DFT results

Crystal & Space group & Theory & Volume per atom [Å³ per atom] & lab value \\
\hline
LaAlO3 & Imma & r²SCAN & 11 & LaAlO3 (Pm-3m): volume 11.11 Å³/atom (diffraction) \\
LaScCu2 & P4/mmm & r²SCAN+SOC & 20 & - \\